We ran HSE06@PBE on the (11-20) facet of ordered Cd0.5Zn0.5S (#156) (3.9 Å film) and found that its electron affinity is 3.33 eV.
When the (010) facet of Ga5P2As2Sb (#8) (4.0 Å film) is calculated with GGA-PBEsol, the electron affinity is 3.72 eV.
When the (100) surface of RbGeCl3 (P21/m) (5.5 Å film) is calculated with PBE+D3(BJ), the electron affinity is 2.24 eV.
We ran r²SCAN on the (001) surface of Li4PH (I41/a) (15.1 Å film) and found that its electron affinity is 1.81 eV.
When the (11-20) surface of InGa2AlAs4 (R3m) (6.2 Å film) is calculated with GGA-PBE, the electron affinity is 4.67 eV.
When the (101) facet of tetragonal thallium indium ditelluride (10.9 Å film) is calculated with LDA, the electron affinity is 4.32 eV.
When a nanosheet of ordered GaTe0.5Se0.5 (#160) (2 layers) is calculated with r2SCAN+D3(BJ)-ATM (remark: doubtful), the electron affinity is 3.65 eV.
We ran revPBE on the (100) facet of ordered Sn0.25Si0.75 (#51) (7.9 Å film, hydrogen-capped) and found that its electron affinity is 3.58 eV.
We ran GGA-PBE on the (0001) facet of α-quartz-type beryllium fluoride (8.7 Å film) and found that its electron affinity is 2.02 eV.
We ran PW91 on the (111) facet of cubic strontium fluoride (13.3 Å film) and found that its electron affinity is 0.66 eV.
We ran r2SCAN+D3(BJ) on a nanosheet of Sb2Se2Te (#160) (1 layer) (remark: doubtful) and found that its electron affinity is 4.07 eV.
When the (11-20) facet of AlGa2PAs2 (#156) (4.0 Å film) is calculated with GGA-PBE, the electron affinity is 3.65 eV.
When the (110) surface of zinc-blende SnC (F-43m) (9.0 Å film, hydrogen-capped) is calculated with WC, the electron affinity is 2.72 eV.
When a neutral H vacancy in a sheet of ZnH2O2 (35-atom cell) is calculated with HSE06@PBE (remark: doubtful), the electron affinity is 3.56 eV.
When the (11-20) surface of MgCd4Se5 (R3m) (8.7 Å film) is calculated with GGA-PBE, the electron affinity is 4.28 eV.
When the (111) facet of diamond cubic silicon (#227) (6.3 Å film, hydrogen-capped) is calculated with revTPSS, the electron affinity is 3.57 eV.
We ran r²SCAN on a nanosheet of Janus PtSSe (#156) (3 layers) (remark: doubtful) and found that its electron affinity is 5.81 eV.
When the (11-20) surface of LiSbO3 (R-3) (7.8 Å film) is calculated with GGA-PBEsol, the electron affinity is 5.19 eV.
We ran PBE+D3 on a nanosheet of Ga6Te3Se2S (remark: doubtful) and found that its electron affinity is 4.33 eV.
When the (110) facet of zinc-blende cadmium telluride (#216) (6.9 Å film) is calculated with revPBE+D3, the electron affinity is 3.43 eV. As measured, CdTe (F-43m) has an electron affinity of 4.28 eV (p-type).
We ran GGA-PBEsol on the (100) facet of Ga2InSb3 (#119) (8.8 Å film) and found that its electron affinity is 4.04 eV.
When the (11-20) facet of AlScMgO4 (#160) (8.1 Å film) is calculated with GGA-PBEsol, the electron affinity is 2.03 eV.
When a nanosheet of TlLuPI is calculated with GGA-PBEsol (remark: doubtful), the electron affinity is 3.20 eV.
We ran PBE0@PBE on the (100) surface of β-Ga2O3 (C2/m) (17.9 Å film) and found that its electron affinity is 4.04 eV. Experimentally, it has an electron affinity of 4 eV (single crystal, (100) face, photoemission spectroscopy).